According to r²SCAN, quasi-harmonic to first order, PtZn3 intermetallic (space group I4/mmm, no. 139) has a mean linear thermal expansion at 300 K by r2SCAN of 15.4 10⁻⁶/K, a mean linear thermal expansion from 300 to 1000 K by r2SCAN of 15.8 10⁻⁶/K, a mean Grüneisen parameter at 300 K by r2SCAN of 2.38 and a thermal pressure coefficient at 300 K by r2SCAN of 6.81 MPa/K.
According to GW (G0W0 from r²SCAN), zincblende boron phosphide (start: r²SCAN) has a computed band gap of 2.1 eV. Experimentally, BP (F-43m) has a band gap of 2.2 eV (powder, optical spectroscopy).
At the r²SCAN+rVV10 level, Na2HgSnSe4 (space group I-4) shows a shear modulus of 5 GPa and a Young's modulus of 14 GPa.
At the r2SCAN level, copper zinc manganese telluride (Cu2ZnMnTe4) (space group I-42m, no. 121) shows a density of 5.79 g/cm³, an energy above competing phases of 62 meV/atom, a cohesive energy of 2.97 eV/atom and a states at Fermi level of 0.52 per eV per atom.
At the r2SCAN level, LiLa2IrO6 (space group P21/c) shows a computed least direct gap of 0.41 eV.
At the r²SCAN+rVV10 level, Cu3 Nb1 S2 Te2 (space group Cmm2, no. 35) shows a density of 5.47 g/cm³, an energy above competing phases of 41 meV/atom and a cohesive energy of 4.30 eV/atom.
At the PBEsol level, the (411) surface of Ba3Ta4O12 (space group Im-3m) shows a surface energy of 1.2 J/m².
At the r2SCAN level, Ir5Pt intermetallic (space group P4/mmm, no. 123) shows a computed band gap of 0.0 eV.